First-principles data

tetragonal Hf3ZrO8 in P-4m2 / HSE06@PBE / calculated smallest direct gap 6.345 eV
rhombohedral Pb2HfTiO6 in R3m / DFT-HSE06 / calculated smallest direct gap 4.283 eV
D022 TaAl3 in I4/mmm / DFT-PBE / volume 16 Å³ per atom [observed: volume 15.75 Å³/atom (293 K, diffraction)]
tetragonal PbHfO3 in P4mm / DFT (LDA) / volume 14 Å³ per atom [observed: PbHfO3 (Pbam): volume 13.97 Å³/atom (diffraction)]
rock-salt ZnO in Fm-3m, uniaxial ε_[110] = +2%, ε_⊥ = 0 / PBE0@PBE / calculated band gap 3.3 eV [observed: unstrained ZnO (hexagonal, P63mc): band gap 3.3 eV]
cubic PtCu2 in Fm-3m / WC / volume 16 Å³ per atom
rutile SnO2 in P42/mnm / DFT-r2SCAN (remark: without LO-TO splitting) / top optical phonon 765 cm⁻¹ [observed: highest zone-centre phonon 776 cm⁻¹ (rutile, single crystal, B2g, Raman)]
WSeTe in P-3m1, P-3m1 order with 25% unlike pairs / optB86b-vdW (remark: doubtful: it includes the strain energy of another functional's geometry) / energy of formation -0.3 eV per atom